Calculations on substitutional P on the Se site in chalcopyrite AgAlSe2 (sublattice concentration 1/16) with PBEsol yield a net spin magnetisation per cell of 0.995 μB and a max. atomic spin moment m_s of 0.229 μB.

With HSE06, we obtain for the zirconium molybdenum aluminum nitride Zr3MoAl2N2 in No. 156 an average DOS within approximately ±0.2 eV of the Fermi level of 0.295 states/eV per atom.

Calculations on the (0001) surface of Pt-Pd compound Pt3Pd in No. 194 (9.3-Å-thick slab) with LDA (remark: doubtful: it includes the strain energy of another functional's geometry) yield an E_surf of 1.79 J m⁻².

Calculations on the In-Bi compound InBi in No. 10 with MACE-MPA-0 (machine-learned potential) yield a cell volume per atom of 30.5 Å3/atom. Experimentally, InBi (P4/nmm) has a volume of 29.88 Å³/atom (diffraction).

Calculations on the (001) surface of NiAu8 in I4/mmm (4.0 Å film) with PBEsol+SOC yield a max. atomic spin moment m_s of 0.448 μB and a largest magnitude of the atomic orbital moment μ_L of 0.083 μB.

Calculations on a neutral B-site vacancy in barium yttrium boride BaYB12 in No. 225 (56 atoms/cell) with PBEsol yield an average DOS within approximately ±0.4 eV of the Fermi level of 0.101 states/eV per atom.

Calculations on the (001) surface of perovskite ZnGeO3 in No. 62 (7.5-Å-thick slab) with HSE06 yield an EA of 4.90 eV.

Calculations on substitutional Mg on the Al site (site 4 of 6) in Al3As2Sb in No. 6 (sublattice concentration 1/12) with r2SCAN yield a lattice parameter a of 7.268 Å, a cell parameter along the b axis of 4.069 Å, a c of 10.23 Å, a mean dopant–neighbour distance over the 4 closest atoms of 2.586 Å and a lattice volume change on a per-atom basis of 1.028 %.

Calculations on the (11-20) surface of Ga3Al2N2As3 in No. 160 (7.3-Å-thick slab) with HSE03 yield an ionization potential (IP) of 5.43 eV.

With v2-sregTM, we obtain for the neutral Cu self-interstitial in Y-Ni-Cu-Al compound Y3NiCu2Al3 in No. 157 (27 atoms/cell) an average DOS within approximately ±0.4 eV of the Fermi level of 0.626 states/eV per atom.

With LDA, we obtain for the (101) surface of Ru-Rh-Al compound Ru4RhAl5 in No. 123 (8.7-Å-thick slab) a computed bandgap of 0.00 eV.

With r²SCAN+rVV10, we obtain for As substituting for Cu in L12 AuCu3 in Pm-3m (1 in 24) an average DOS within approximately ±0.4 eV of the Fermi level of 0.302 states/eV per atom.

With PBEsol, we obtain for the (010) surface of Sc2CuSe in Cmcm (10.5 Å film) an E_surf of 0.47 J m⁻².

With rev-vdW-DF2, we obtain for the V-Ru-Co-Ga compound VRuCoGa in No. 99 (remark: doubtful: it includes the strain energy of another functional's geometry) a formation energy per atom of -0.30 eV atom⁻¹.

With HSE12s, we obtain for the (110) surface of strontium copper germanide Sr3Cu2Ge3 in No. 63 (7.9-Å-thick slab) a WF of 2.96 eV.

Calculations on the (11-20) surface of cesium thallium zinc antimonide CsTlZn2Sb2 in No. 164 (9.0-Å-thick slab) with PBEsol yield an EA of 3.06 eV.

With r²SCAN+SOC, we obtain for substitutional Ga on the Ge site in Sn2GeSi9 in No. 156 (sublattice concentration 1/4) an average DOS within approximately ±0.4 eV of the Fermi level of 0.083 states/eV per atom.

With PBEsol, we obtain for Lu4Te3S2O2 in No. 5 a computed bandgap of 0.92 eV.

With HSE06, we obtain for a neutral Ca antisite on the Cu site in Ca-Ir-Cu compound Ca4IrCu in No. 15 (24 atoms/cell) an average DOS within approximately ±0.4 eV of the Fermi level of 0.513 states/eV per atom.

With HSE12, we obtain for an isolated sheet of lead bismuth sulfide Pb2Bi2S5 in No. 164 (number of layers: 2) a computed E_g (direct) of 1.483 eV.

With vdW-DF-C09, we obtain for the Ti-Nb-Pt compound Ti3Nb3Pt2 in No. 155 (remark: doubtful: it includes the strain energy of another functional's geometry) a formation energy per atom of -0.59 eV atom⁻¹.

Calculations on the (11-20) surface of strontium nickel germanide Sr2NiGe in No. 160 (6.3-Å-thick slab) with HSE06 yield an average DOS within approximately ±0.2 eV of the Fermi level of 0.697 states/eV per atom.

With PBEsol+DMFT, we obtain for substitutional Co on the Ru site in Mn-Ru-Ni-Al compound MnRuNiAl in No. 216 (sublattice concentration 1/8) a max. long-lived d moment (PM state) of 3.451 μB and a largest instantaneous d-shell magnetic moment of 3.637 μB.

With PBEsol, we obtain for the (110) surface of InAsO4 in No. 141 (9.7-Å-thick slab) a computed E_g (direct) of 1.828 eV.

With HSE06, we obtain for Mn substituting for Cu in HfCuAl5 in P4/mmm (1 in 4) a ΔE_sub of 0.39 eV.

Calculations on the (110) surface of Ca2LaY in P4mm (5.3 Å film) with vdW-DF-cx (remark: doubtful: it includes the strain energy of another functional's geometry) yield an E_surf of 0.91 J m⁻².

With PBEsol, we obtain for IrRhZn4Si2 in P-6m2 a cell volume per atom of 14.4 Å3/atom.

With vdW-DF, we obtain for substitutional Au on the Pt site in Ru-Pt compound Ru4Pt in No. 194 (doped with 25% gold) an average DOS within approximately ±0.4 eV of the Fermi level of 0.962 states/eV per atom.

Calculations on NiTeO4 in Imma with SCAN0 (remark: not the ground state) yield a computed largest energy gap near the Fermi level of 3.606 eV, a computed E_gap (HOMO-LUMO) of 3.606 eV and a max. atomic spin moment m_s of 1.751 μB.

With r²SCAN+D3(BJ), we obtain for substitutional C on the O site (next to 3 Al) in calcium titanate-type MgAl2O4 (doped with 4.17% carbon) a net spin magnetisation per cell of 2 μB and a max. atomic spin moment m_s of 1.065 μB.

With MACE-MPA-0 (machine-learned potential), we obtain for a neutral O interstitial in Cs2Ag2ZrS3Se in P1 (36-atom cell, from the pure elements) an energy of formation of -1.44 eV.

With HSE12s, we obtain for substitutional Na on the Ca site (9-fold site) in Ca-Cu-Cd compound Ca5Cu2Cd in No. 69 (sublattice concentration 1/20) an average DOS within approximately ±0.4 eV of the Fermi level of 0.559 states/eV per atom.